First-principles data

NaMnO2 in P2/c | DFT-PBEsol | maximum local spin moment: 3.432 μ_B [measured: NaMnO2 (C2/m): ordered moment = 2.92 μB (for Mn, neutron powder diffraction)]